First-principles data

compound & symmetry & system & theory & remark & result & observed \\
\hline
LaAu$_2$Hg$_2$ & I4/mmm, tetragonal & - & MACE-MPA-0 (machine-learned potential) & without LO-TO splitting & highest-frequency Γ mode without LO–TO splitting 132 1/cm & - \\
SrMnBi$_2$ & I$\bar{4}$m2, tetragonal & under an applied pressure of 3 GPa & r2SCANh & - & total magnetic moment per atom 0.0 Bohr magnetons per atom & - \\
RaZn$_2$P$_2$ & P$\bar{3}$m1, trigonal & - & TM & - & volume 22 Å3/atom & - \\
Ti$_2$VCr$_2$N$_5$ & R3m, rhombohedral & - & MS1 & - & mean density of states in a window of roughly ±0.2 eV centred on E$_F$ 0.292 states/eV per atom; spin polarization near the Fermi level -15.58 %; highest spin magnetic moment among all atomic sites 2.569 Bohr magnetons & - \\
Ni$_2$Se & Cmcm, orthorhombic & +2% uniaxial strain parallel to [001] & rVV10 & - & computed band gap E$_g$ 0.0 eV & - \\
CdHg$_3$S$_3$Te & R3m, rhombohedral & - & DFT-PBEsol & - & volume 27 Å3/atom & - \\
LaAlTiO$_5$ & C2/c, monoclinic & +3% biaxial strain parallel to (001), zero out-of-plane strain & DFT-HSE06 & - & computed minimum direct band gap 5.412 eV; hole conductivity effective mass (directional harmonic mean) 3.697 m_e; E$_{strained}$ − E$_{unstrained}$ 20.14 meV/atom; mean biaxial stress (tension positive) 8.461 GPa & - \\
Sr$_3$Ta$_2$O$_3$S$_4$ & P6$_3$, hexagonal & - & DFT-r2SCAN & - & ΔE$_f$ -2.4 eV per atom & - \\
Dy$_3$Zn$_3$Si$_2$Ge & P$\bar{6}$2m, hexagonal & - & DFT-HSE06 & - & total magnetic moment per atom 1.8 Bohr magnetons per atom & - \\
RuCoIr6 & P4/mmm & at 5 GPa & LAK & - & mean density of states in a window of roughly ±0.2 eV centred on E$_F$ 1.025 states/eV per atom & - \\
BiF3 & Cmcm & - & MACE-MPA-0+D3(BJ) (machine-learned potential) & - & volume 14 Å3/atom & BiF3 (Fm-3m): volume = 12.10 Å³/atom (295 K, diffraction) \\
C14H14N4O6 & P-1 & at 1.5 GPa & PET-OMat-S+D3(BJ) (machine-learned potential) & - & volume 8 Å3/atom & C14H14N4O6 (P-1) at ambient pressure: volume = 9.08 Å³/atom (100 K, diffraction) \\